Calculated properties

When the (10-10) surface of Sc2CoAl3 (P63/mmc) (9.1 Å film) is calculated with HSE06 hybrid DFT, the calculated electronic band gap is 0.00 eV.
When TiFeAl2 (F-43m) is calculated with DFT-LDA, the calculated electronic band gap is 0.53 eV.
We ran mBEEF on a Ca2Pd6Si(0001) slab (R-3m, no. 166) (thickness t = 10.1 Å) and found that its calculated electronic band gap is 0.00 eV.
When a CsHg2InSe4(010) slab (I222, no. 23) (thickness t = 12.6 Å) is calculated with HSE06 hybrid DFT, the calculated electronic band gap is 2.64 eV.
When VS2 (Cmce, no. 64) is calculated with PBEsol+DMFT, the calculated electronic band gap is 0.00 eV.
We ran r2SCAN meta-GGA on the (110) surface of RuSbP (Pmn21) (10.6 Å film) and found that its calculated electronic band gap is 0.00 eV.
We ran DFT-LDA on a Cu2InAlS2Se2(100) slab (C2, no. 5) (thickness t = 5.5 Å) and found that its calculated electronic band gap is 1.32 eV.
When FeAl6Si2 (P-62m, no. 189) is calculated with HSE06 hybrid DFT, the calculated electronic band gap is 0.00 eV.
When a HfRhAs(010) slab (Pnma, no. 62) (thickness t = 7.8 Å) is calculated with MGGAC, the calculated electronic band gap is 0.00 eV.
We ran DFT (PBEsol) on the (001) surface of EuVO4 (I41/a) (8.5 Å film) and found that its calculated electronic band gap is 0.00 eV.
When a ScInO(10-11) slab (R-3m, no. 166) (thickness t = 11.8 Å) is calculated with v2-sregTM, the calculated electronic band gap is 0.00 eV.
We ran HSE12s on the (110) surface of YZrCo2 (P4/mmm) (4.5 Å film) and found that its calculated electronic band gap is 0.00 eV.
When W4Mo3 (C2/m, no. 12) is calculated with HSEsol, the calculated electronic band gap is 0.00 eV.
We ran HSE06 hybrid DFT on Ru2CoNi2Al3 (R3m) and found that its calculated electronic band gap is 0.00 eV.
When Nb2CSe2 (R-3m, no. 166) is calculated with HSE12s, the calculated electronic band gap is 0.00 eV.
We ran DFT-LDA on KNaZnO2 (C2/c, no. 15) and found that its calculated electronic band gap is 1.73 eV.
When a Co3PtNi2(001) slab (I4_1/amd, no. 141) (thickness t = 5.3 Å) is calculated with PBEsol+DMFT, the calculated electronic band gap is 0.00 eV.
We ran DFT (PBEsol) on Nd2O2S (P-3m1, no. 164) and found that its calculated electronic band gap is 0.00 eV. Measurements on it find a band gap of 4.28 eV (optical band gap).
When NiCoAl5 (P4/mmm) is calculated with optB88-vdW, the calculated electronic band gap is 0.00 eV.
When a Sc2IrO6(001) slab (P4_2/mnm, no. 136) (thickness t = 18.7 Å) is calculated with DFT (PBEsol), the calculated electronic band gap is 0.00 eV.
When Ru3GaAl2 (Cmmm) is calculated with DFT (PBEsol), the calculated electronic band gap is 0.00 eV.
We ran r²SCAN+SOC on Ti2AgAl3 (Cmmm) and found that its calculated electronic band gap is 0.00 eV.
When an Y2PdGa(110) slab (P4/mmm, no. 123) (thickness t = 9.9 Å) is calculated with HISS, the calculated electronic band gap is 0.00 eV.
When PbCd3SnTe5 (Cm, no. 8) is calculated with DFT (PBEsol), the calculated electronic band gap is 0.00 eV.
When Ca3Pt2In3 (P-62m, no. 189) is calculated with HSE06 hybrid DFT, the calculated electronic band gap is 0.00 eV.
We ran HSE06 hybrid DFT on the (101) surface of Sr4SnP (P4/mmm) (13.1 Å film) and found that its calculated electronic band gap is 0.00 eV.
We ran HSE06 hybrid DFT on a Ti4TaRu(010) slab (C2/m, no. 12) (thickness t = 11.1 Å) and found that its calculated electronic band gap is 0.00 eV.
When Pd8CuSi2 (Immm, no. 71) is calculated with r2SCAN meta-GGA, the calculated electronic band gap is 0.00 eV.
When Gd2Au2Sn (P4/mbm) is calculated with HSE03, the calculated electronic band gap is 0.00 eV.
We ran r2SCAN meta-GGA on a Pb2SnS2Te(11-20) slab (P-3m1, no. 164) (thickness t = 4.3 Å) and found that its calculated electronic band gap is 1.67 eV.
We ran PBEsol+DMFT on the (11-20) surface of Fe5Si (P-3m1) (3.9 Å film) and found that its calculated electronic band gap is 0.00 eV.
We ran HSE06 hybrid DFT on MgCdTe2 (P4/mmm, no. 123) and found that its calculated electronic band gap is 0.00 eV.